Calculated properties

* tetragonal cesium magnesium lead telluride (Cs2MgPbTe4) (space group No. 121): DD-r²SCANH computed VBM–CBM gap 1.35 eV
* wurtzite InSb, +1.8% [1-100]/[0001] shear strain: PET-OMat-S (machine-learned potential) lowest zone-center optical phonon frequency (negative if imaginary) 29.30 cm^-1
* Au2Ag2SnSb (space group I4mm): SevenNet-l3i5 (machine-learned potential) bulk elastic modulus 90 GPa
* orthorhombic Bi2GeO5 (space group No. 36), +1% isotropic strain within the (001) plane: r2SCAN volume 14.9 Å^3/atom [lab value: unstrained Bi2GeO5 (Cmc21): volume 14.46 Å³/atom (diffraction)]
* BaAu2O4 (space group I41/a), +2.4% uniaxial strain along [001]: r2SCAN static εr 10.4
* cubic ZrN, +3% isotropic strain within the (111) plane: LDA ab-plane ρ × λ 6.980 10⁻¹⁶ Ω m², ρ0 × λ (∥ c) 6.768 10⁻¹⁶ Ω m², strain energy per atom 27.16 meV/atom, ⟨σ∥⟩ (tension positive) 12.99 GPa
* cubic Zr-Ti-Mo-Cu compound ZrTiMoCu (space group No. 216): HSE06 (remark: doubtful: it includes the strain energy of another functional's geometry) formation energy from the elements -0.01 eV atom⁻¹
* tetragonal rubidium strontium antimonide (RbSrSb) (space group No. 129): WC formation energy from the elements -0.77 eV atom⁻¹